DFT results

At the PBEsol level, tetragonal CaTiGa in P4/nmm, #129 (on the lattice of CaScGa) shows a resistivity times mean free path, ρλ (along c) of 61.06 10⁻¹⁶ Ω m².
According to r2SCAN+rVV10, monoclinic Sn₃Se₄TeS in Cm, #8 (remark: without LO-TO splitting) has a highest zone-center phonon frequency of 284 cm-1.
According to r2SCAN+D3(BJ), tetragonal KGaGeS₄ in I4̄, #82 has a static dielectric constant of 7.3.
According to PET-OMat-S (machine-learned potential), trigonal InAl₅N₆ in P3m1, #156 has a mean lattice thermal conductivity at 300 K of 89.51 W/(m K), a lattice thermal conductivity across the c axis at 300 K of 117.0 W/(m K), a lattice thermal conductivity along the c axis at 300 K of 34.51 W/(m K) and a mean lattice thermal conductivity at 300 K with a single isotope of each element of 89.86 W/(m K).
At the r2SCAN level, tetragonal BeMg₂ZnS₄ in P4̄2m, #111 shows a mean electron effective mass of 0.28 m_e.
At the GW (G0W0 from PBEsol) level, tetragonal Ba₂ZrGeO₆ in P4/mmm, #123 (on the lattice of Ba2ZrSnO6) shows a theoretical smallest direct gap of 3.049 eV.
At the r2SCAN level, monoclinic Zn₆TaV₃O₁₆ in Cm, #8 shows a hole mass (harmonic mean over directions) of 1.697 m_e, a highest zone-centre vibration of the computed cell of 888.8 cm⁻¹ and an energy of mixing from Zn3V2O8 and Zn3Ta2O8 in the Cmce structure of -0.540 meV/atom.
At the PBEsol level, Ru5Ni in P-6m2 (at 20 GPa) shows a density of states within about 0.2 eV of the Fermi level of 0.888 states/eV per atom.
At the PBEsol level, tetragonal Y₄Ir₂AgAuC₂ in I4/mmm, #139 shows a volume of 18.8 Å³/atom.
According to GW (G0W0 from r2SCAN), tetragonal Ba₃Hf₂O₇ in I4/mmm, #139 (-0.75% biaxial strain in the (100) plane) has a theoretical smallest direct gap of 5.173 eV.
According to PET-OMat-S (machine-learned potential), antiperovskite Sc₃InN (-3.6% uniaxial strain along [110], other dimensions held) has an energy relative to the unstrained cell of 17.16 meV/atom and a uniaxial stress, positive in tension of -8.911 GPa.
According to PBEsol+U+SOC, tetragonal YZrTi₂P₂ in I4mm, #107 has a density of states within about 0.2 eV of the Fermi level of 0.754 states/eV per atom.
In experiments on Sr2AlTaO6 (Fm-3m), a = 7.795 Å (polycrystal). At the r2SCAN level, double perovskite Sr2AlTaO6 in Fm-3m shows a lattice constant a of 7.794 Å, a density of 6.721 g/cm³, a mean distance to the nearest neighbour of 2.089 Å and a mean distance from Sr to its 12 nearest neighbours of 2.756 Å.
According to r2SCAN, cubic ScAgCd₂ in Fm3̄m, #225 (+1.6% biaxial strain in the (111) plane) has a volume of 20.1 Å³/atom.
At the optB88-vdW level, rhombohedral Sn₂Se₃ in R3̄m, #166 shows a lowest optical phonon at the zone centre (negative if imaginary) of 44.31 cm⁻¹.
According to r2SCAN, β-Sn in I4₁/amd, #141 (-2% biaxial strain in the (110) plane) has a density of states within about 0.2 eV of the Fermi level of 0.435 states/eV per atom, a mean Fermi velocity of 13.48 10⁵ m/s, a Drude plasma energy (mean over directions) of 9.181 eV, a resistivity times mean free path, ρλ (mean over directions) of 8.585 10⁻¹⁶ Ω m², an energy relative to the unstrained cell of 7.707 meV/atom and a mean in-plane stress, positive in tension of -2.250 GPa.